The (100) surface of orthorhombic PtSi (Pnma) (8.5 Å film) was studied in RPBE, where its density of states within about 0.2 eV of the Fermi level equals 0.333 states/eV per atom.
Within DFT (PBE), the neutral In_Ga defect (site 2 of 2) in InGaAlAs3 (P1) (24-atom cell) is found to have a mean outward shift of the defect site's first shell of neighbours of 0.109 Å and a largest shift of a host atom of 0.127 Å.
CdZn2Te3 (P3m1) was studied in PET-OMat-S+D3(BJ) (machine-learned potential), where its energy of formation equals -0.4 eV per atom.
Within PBE0@PBE, a (100) slab of InAlO3 (C2/m) (18.9 Å film) is found to have an ionization potential of 8.2 eV.
ordered YSc0.5In0.5N2 (Cm) was studied in MACE-MPA-0 (machine-learned potential), where its bulk modulus equals 155 GPa.
Fe2PBr (P4mm) was studied in PET-OMat-S (machine-learned potential) (remark: doubtful: it includes the strain energy of another functional's geometry), where its energy of formation equals -0.1 eV per atom.
Within DFT (PBE), HfO2 (P42/nmc) is found to have a calculated band gap of 4.7 eV. As measured, HfO2 (monoclinic, P21/c) has a band gap of 5.7 eV.
The Al_Sn defect (site 1 of 2) in a sheet of CdSn3O4 (8.33% Al) was studied in DFT (PBEsol), where its height between the outermost atoms equals 3.456 Å, its mean distance from the doped site to its 4 nearest neighbours equals 1.794 Å and its change in area per atom equals -5.387 %.
Within AM05, the (10-10) surface of wurtzite AlP (P63mc) (13.4 Å film) is found to have a calculated smallest direct gap of 1.853 eV. In experiments on bulk AlP (F-43m), the smallest direct gap is 3.55 eV (300 K).
The (111) surface of cubic SrF2 (Fm-3m) (10.0 Å film) was studied in PBE0@PBE, where its calculated smallest direct gap equals 9.234 eV.
Within revPBE+D3(BJ), a two-dimensional crystal of C is found to have a calculated gap between filled and empty levels of 0.000 eV.
A (001) slab of alpha-PbO2-type SnO2 (Pbcn) (10.5 Å film) was studied in DFT (PBE), where its calculated smallest direct gap equals 0.655 eV. In experiments on SnO2 (Pbcn), the band gap is 3.74 eV (film, optical transmission).